When ordered KTa$_{0.5}$Nb$_{0.5}$O$_{3}$ (R3m) is calculated with DFT (r2SCAN) (remark: doubtful), the m$_{h}$* (harmonic average over directions) is 1.458 m₀. We ran GW (G0W0@PBE) on Na$_{3}$As (P6$_{3}$/mmc) and found that its calculated smallest direct gap is 0.669 eV. When BaSnS3 (P3m1) is calculated with PW91 (remark: doubtful: it includes the strain energy of another functional's geometry), the E$_{form}$ is -0.81 eV per atom. When ordered AlAs$_{0.5}$P$_{0.5}$ (R3m) (ε$_{biax}$ = +0.5% in the (11-20) plane) is calculated with DFT (PBEsol), the lowest zone-center optical phonon frequency (negative if imaginary) is 61.83 cm⁻¹, the average high-frequency dielectric constant is 8.932 and the static refractive index n(0) averaged over directions is 2.989. When VFe$_{3}$N (P4/mmm) (ε$_{biax}$ = -1.5% in the (110) plane) is calculated with DFT (PBEsol) (remark: doubtful), the V/N is 10.1 Å^3/atom. When Au$_{3}$Al$_{2}$GaS$_{6}$ (Cm) is calculated with DFT (PBEsol), the E$_{form}$ is -0.40 eV per atom. We ran DFT (PBEsol) on MgHgZnTe$_{3}$ (P3m1) (ordered, space group P3m1, 50% unlike pairs) and found that its relative energy taking the P3m1 atomic ordering with 33% unlike-species pairs as zero is 0.241 meV atom⁻¹. When AuSi$_{2}$Sb$_{2}$ (C2/c) is calculated with PET-OMat-S (machine-learned potential) (remark: doubtful: it relaxed to a cell whose proportions differ from the given one's by over 8%), the lowest zone-center optical phonon frequency (negative if imaginary) is 42.73 cm⁻¹. We ran DFT (LDA) on Na$_{2}$ZnSnO$_{4}$ (P-1) and found that its relative energy vs. C2/m ordering is -2.825 meV atom⁻¹. When AsGa$_{2}$AlP$_{4}$ (P-4m2) is calculated with LAK, the calculated energy band gap is 0.00 eV. When Ba$_{3}$ZrTi$_{2}$O$_{9}$ (Pmm2) (at p = 4 GPa) is calculated with PET-MAD-S 1.6 (machine-learned potential), the V/N is 13.3 Å^3/atom. We ran PET-OMAD-S (machine-learned potential) on TaVO5 (Cm) (+3% uniaxial strain along [100]) and found that its V/N is 13.0 Å^3/atom. As measured, unstrained TaVO5 (Pnma) has a volume of 16.19 Å³/atom (diffraction). We ran DFT (PBE) on In$_{3}$Cu$_{5}$O$_{4}$ (C2) (ε$_{biax}$ = +2.25% in the (100) plane) and found that its V/N is 18.0 Å^3/atom. We ran DFT (PBEsol) on 4H-BaRuO3 (P63/mmc) (+1.5% biaxial strain in the (0001) plane) and found that its out-of-plane strain normal to (0001) is -0.889 %. We ran DFT (LDA) on Pt2Si (P63/mmc) (at 20 GPa) and found that its V/N is 13.2 Å^3/atom. Experiment gives Pt2Si (I4/mmm) at ambient pressure a volume of 15.49 Å³/atom (diffraction). We ran DFT (r2SCAN) on YSc4N5 (I4/m) and found that its V/N is 12.1 Å^3/atom. We ran MACE-MPA-0 (machine-learned potential) on SnS$_{2}$O$_{6}$ (Pa-3) and found that its polycrystalline shear modulus in the Voigt-Reuss-Hill approximation is 25.99 GPa, its Hill-averaged Young's modulus is 67.97 GPa, its c$_{11}$ is 79.06 GPa, its c$_{12}$ is 48.73 GPa, its c$_{44}$ is 37.29 GPa and its ν$_{H}$ is 0.307. When CuZn2AlSe4 (I-42m) is calculated with DFT (PBE) (remark: without LO-TO splitting), the highest phonon wavenumber at q = 0 (without LO–TO splitting) is 333 cm⁻¹. We ran DFT (PBEsol) on ordered In$_{0.25}$Ga$_{0.75}$P$_{0.5}$As$_{0.5}$ (Pmm2) (ε$_{biax}$ = +1% in the (001) plane) and found that its maximum distance from As to its first-shell neighbors is 2.594 Å and its out-of-plane strain normal to (001) is -0.962 %. We ran GW (G0W0@PBE) on 1T-SnSe2 (P-3m1) and found that its calculated smallest direct gap is 1.363 eV. As measured, it has a smallest direct gap of 1.62 eV (CdI2 type, single crystal, 300 K, forbidden direct transitions, optical absorption edge). When TiHf$_{2}$NbSi$_{4}$ (Pmmm) is calculated with PET-OMat-S (machine-learned potential), the V/N is 16.6 Å^3/atom. When Ga7AlP8 (P3m1) (-1% biaxial strain in the (0001) plane) is calculated with DFT (PBEsol), the electron band mass is 0.32 m₀. We ran WC on a sheet of MnBi2S4 (+1% biaxial strain in its plane) and found that its ionization potential (IP) is 5.57 eV. When wurtzite CdSe (P63mc) is calculated with PBEsol+D3, the polycrystalline shear modulus in the Voigt-Reuss-Hill approximation is 13.97 GPa, the Hill-averaged Young's modulus is 38.82 GPa, the c$_{11}$ is 78.10 GPa, the c$_{12}$ is 51.84 GPa and the c$_{13}$ is 44.75 GPa. Measurements on it find a shear modulus of 15.3 GPa, a Young's modulus of 42.17 GPa (polycrystal, 295 K, from pulse-echo speeds of sound), a C11 of 74.1 GPa, a C12 of 45.2 GPa (single crystal, 298 K) and a C13 of 38.9 GPa.